GGA-PBEsol gives tetragonal LiFeAs (space group P4/nmm, no. 129) an atomic volume of 14.1 Å3/atom. Experimentally, LiFeAs (P4/nmm) has a volume of 14.94 Å³/atom (100 K, diffraction).

AM05 predicts that rock-salt HfN (space group Fm-3m, no. 225) has an atomic volume of 11.4 Å3/atom. In experiments on it, the volume is 11.53 Å³/atom (diffraction).

GGA-PBEsol gives trigonal Li2MnN2 (space group P-3m1, no. 164) (-0.75% uniaxial strain parallel to [1-100]) an atomic volume of 8.2 Å3/atom.

LDA gives rhombohedral InAl2BSb4 (space group R3m, no. 160) an atomic volume of 26.9 Å3/atom.

PET-OMAD-S (machine-learned potential) predicts that rhombohedral CdZnS2 (space group R3m, no. 160) has an atomic volume of 21.9 Å3/atom.

PET-MAD-S 1.6 (machine-learned potential) predicts that Ga3BSb4 (space group P3m1) has an atomic volume of 26.0 Å3/atom.

GGA-PBEsol predicts that orthorhombic HfTi3O8 (space group Pmmm, no. 47) (+0.8% uniaxial strain parallel to [010]) has an atomic volume of 11.0 Å3/atom.

MACE-MPA-0+D3(BJ) (machine-learned potential) gives trigonal Mg3CdZn2Se6 (space group P3m1, no. 156) an atomic volume of 25.4 Å3/atom.

LDA+U predicts that orthorhombic FeSe2 ((010) in-plane biaxial strain of -1%) has an atomic volume of 15.6 Å3/atom. As measured, unstrained FeSe2 (Pnnm) has a volume of 16.61 Å³/atom (diffraction).

GGA-PBEsol gives orthorhombic BaSrZr2O6 (space group Amm2, no. 38) ((001) in-plane biaxial strain of -1%) an atomic volume of 14.3 Å3/atom.

r²SCAN predicts that orthorhombic Cd4ZnTe5 (space group Imm2, no. 44) has an atomic volume of 33.8 Å3/atom.

LDA gives diamond cubic Si (space group Fd-3m, no. 227) an atomic volume of 19.6 Å3/atom. Measurements on it find a volume of 20.02 Å³/atom (diffraction).